DFT results

- monoclinic As2Cl2ScV [Pm]: r2SCAN+rVV10 computed Eg 0.50 eV
- rhombohedral Hf2N5NbZr2 [R3m]: r2SCAN+D3(BJ) density of states N(E) averaged over approximately EF ± 0.4 eV 0.318 states/eV per atom
- orthorhombic Si3Ta2Ti3 [Ama2]: DFT (PBEsol) ΔEf -0.72 eV per atom
- rhombohedral OsPt4 [R-3m], neutral osmium vacancy (V_Os), calculated in a cell of 35 atoms: r2SCAN meta-GGA average displacement of first-nearest-neighbor atoms away from the defect site -0.015 angstrom, maximum atomic displacement in the host lattice 0.125 angstrom
- orthorhombic AlGaO3 [Pmn2_1], (100) face, 9.2 Å thick film: DFT (PBEsol) (remark: doubtful: the cells may differ in a second way, such as a distortion that only some of them made, so their differences needn't come from the stated change) computed Eg 2.57 eV; vs experiment: AlGaO3 (alloy, R-3c): band gap 6.45 eV (film, XPS energy-loss onset)
- orthorhombic O4TaV [Cmmm]: vdW-DF net spin moment 0.33 μ_B/atom
- hexagonal NbSe4W [P-6m2], chlorine-on-selenium substitution (Cl_Se) (next to 3 Nb), substitution level 1/16: MACE-MPA-0 (machine-learned potential) (remark: doubtful: it includes the strain energy of another functional's geometry) ΔE_sub -0.95 eV
- Fe3Ge2 [P-6m2], (11-20) surface, 5.9 Å film: r2SCAN meta-GGA density of states N(E) averaged over approximately EF ± 0.2 eV 0.738 states/eV per atom, spin polarization P close to the Fermi level -37.17 %, highest spin moment of any atom 2.627 Bohr magnetons